At the mTASK level, Sr2Al4Te5Se3 (P1) shows a computed electronic band gap of 3.42 eV. According to HSE06, Ba2CuAl (R3m) has a computed electronic band gap of 0.00 eV. At the HSE06 level, monoclinic InAlS3 (Cc) shows a computed electronic band gap of 2.83 eV. According to r²SCAN, hexagonal FeB (P-6m2) (biaxial ε_∥ = +1.5%, (11-20) plane) has a computed electronic band gap of 0.00 eV. As measured, unstrained FeB (Pnma) has a band gap of 0 eV (a metal, no gap). At the AM05 level, tetragonal VAgGa2 (P4/mmm) shows a computed electronic band gap of 0.00 eV. At the PBEsol level, orthorhombic B5N3As2 (Amm2) shows a computed electronic band gap of 0.00 eV. According to PBEsol, rhombohedral Ba2LaTaO6 (R-3) (biaxial ε_∥ = -3%, (0001) plane) has a computed electronic band gap of 3.61 eV. At the HSE06 level, orthorhombic AgC2N3 (Pnma) (uniaxial [001] strain of -3%) shows a computed electronic band gap of 5.00 eV. At the HSE06 level, AgInAu (Ima2) shows a computed electronic band gap of 0.00 eV. According to PBEsol, Ag2Ga2S3Te (C2) (+3% biaxial strain in the (001) plane, other dimensions held) has a computed electronic band gap of 0.51 eV. At the HSE06 level, hexagonal BaMgBO3F (P-6) shows a computed electronic band gap of 6.00 eV. At the r²SCAN level, chalcopyrite LiInS2 (I-42d) shows a computed electronic band gap of 2.71 eV. As measured, LiInS2 (Pna21) has a band gap of 3.56 eV (295 K, optical transmittance). According to r²SCAN+SOC, trigonal TaMoS3Te (P3m1) (biaxial ε_∥ = -2%, (0001) plane) has a computed electronic band gap of 0.00 eV. According to HLE17, monoclinic In2AlAs2Sb (Cm) has a computed electronic band gap of 0.15 eV. At the HSE06 level, tetragonal Rb2NaNbSe4 (I-42m) shows a computed electronic band gap of 2.51 eV. At the HISS+SOC level, tetragonal HfPdCu (I4mm) shows a computed electronic band gap of 0.00 eV. At the evGW0@r²SCAN level, trigonal PdAg2Br6 (P-31m) shows a computed electronic band gap of 0.73 eV. At the LAK level, tetragonal Pd2ZnAl (P4/mmm) (fixed Pd2AuAl cell) shows a computed electronic band gap of 0.00 eV. At the PBEsol level, tetragonal Ag2ScBO4 (I-4) ([100]–[001] shear strain: +3.6%) shows a computed electronic band gap of 0.81 eV. At the r²SCANh level, rhombohedral SrLaNS (R3m) shows a computed electronic band gap of 2.61 eV. According to r²SCAN, ReO3-type CaZrF6 has a computed electronic band gap of 7.70 eV. According to DD-r²SCANH, monoclinic CdMgZnSSe2 (Cc) (+1.5% axial strain along [010] at fixed cross-section) has a computed electronic band gap of 3.19 eV. According to r²SCAN, hexagonal NaNbS2 (P-6m2) has a computed electronic band gap of 0.69 eV. According to HSE06, rhombohedral GaAlN2 (R-3m) has a computed electronic band gap of 3.75 eV.